DFT results

Task: estimate the MACE-MPA-0 (machine-learned potential) result for CoAu2AgIn (P3m1, #156).
Answer: frequency of the lowest Γ-point optical mode (negative values denote imaginary frequencies) 53.52 1/cm

Task: estimate the DFT (PBEsol) result for NbRu5Ge4 (P4/mmm, #123).
Answer: frequency of the lowest Γ-point optical mode (negative values denote imaginary frequencies) 49.42 1/cm

Q: What does PET-OMat-S (machine-learned potential) give for Mg2Hg5Se2Te5 (R3m)?
A: The frequency of the lowest Γ-point optical mode (negative values denote imaginary frequencies) is 15.39 1/cm.

Q: What does DFT (PBEsol) give for TaW5 (C2/m, #12)?
A: The frequency of the lowest Γ-point optical mode (negative values denote imaginary frequencies) is 135.8 1/cm.

Task: estimate the SevenNet-0 (machine-learned potential) result for Ta2SnSe4 (Imm2).
Answer: frequency of the lowest Γ-point optical mode (negative values denote imaginary frequencies) 32.36 1/cm

Q: What does SG4 give for Zn3Hg3Se5Te (P3m1)?
A: The frequency of the lowest Γ-point optical mode (negative values denote imaginary frequencies) is 16.27 1/cm.

Task: estimate the DFT (PBEsol) result for BaFBr (P4/nmm, #129) (constrained to the BaFCl lattice).
Answer: frequency of the lowest Γ-point optical mode (negative values denote imaginary frequencies) 78.33 1/cm, mean high-frequency relative permittivity 3.539, static refractive index n(0) averaged over directions 1.881 and optical anisotropy Δn (ne − no) -0.025
In the lab, unstrained BaFBr (P4/nmm) shows a refractive index of 1.738 (powder, at 589 nm, in the basal plane, grain immersion in white light).

Task: estimate the DFT (PBEsol) result for a sheet of CdSnSeTe.
Answer: frequency of the lowest Γ-point optical mode (negative values denote imaginary frequencies) 12.16 1/cm